Computed values

compound  space group  case  experimental value  method  remark  result
Y2SiMoO8  I-4  +2.4% biaxial strain in the (001) plane, other dimensions held  -  r²SCAN  without LO-TO splitting  highest phonon wavenumber at q = 0 (without LO–TO splitting) 872 cm^-1
Zr2As2O  C2/m  -  -  GGA-PBEsol  -  density of states within about 0.2 eV of the Fermi energy 0.196 states/eV per atom; G_Hill 51.12 GPa; polycrystalline Young's modulus (Hill) 127.3 GPa; ν_VRH 0.245; isotropic aggregate VP 4.998 km/s; aggregate shear-wave velocity VS 2.904 km/s
L12 TiRh3  -  -1.5% uniaxial deformation along [111]  unstrained TiRh3 (Pm-3m): volume = 13.96 Å³/atom (diffraction)  GGA-PBEsol  -  V/N 13.6 Å³ per atom
ordered Mg0.5Zn0.5O  Cmmm  (001) biaxial strain, ε = +1.5%  -  rigid-ion Morse (force field)  -  V/N 12.5 Å³ per atom
NaSrCO3F  P-6m2  -  -  MS2  -  V/N 15.4 Å³ per atom
Ba6SeSTe4  C2/m  -  -  GGA-PBEsol  -  computed band-gap energy 1.45 eV
Rb2YBiS4  P2/m  at 4 GPa  -  r²SCAN  without LO-TO splitting  highest phonon wavenumber at q = 0 (without LO–TO splitting) 285 cm^-1
V3Mo  Cmcm  -  -  r²SCAN  -  V/N 13.8 Å³ per atom
YCuW2O8  P-1  -  YCuW2O8 (P1): volume = 12.59 Å³/atom (diffraction)  HSE  -  V/N 13.0 Å³ per atom
Ag2CO3  P21/m  +0.75% shear strain between [001] and [010]  -  r²SCAN  -  lowest optical phonon frequency at Γ (imaginary shown as negative) 16.55 cm^-1
ordered In0.25Ga0.25Al0.5N  I-42m  (001) biaxial strain, ε = -1.2%  -  evGW0@r2SCAN  -  computed band-gap energy 3.42 eV
In2B3AsBi4  R3m  -  -  GGA-PBEsol  -  density of states within about 0.2 eV of the Fermi energy 0.380 states/eV per atom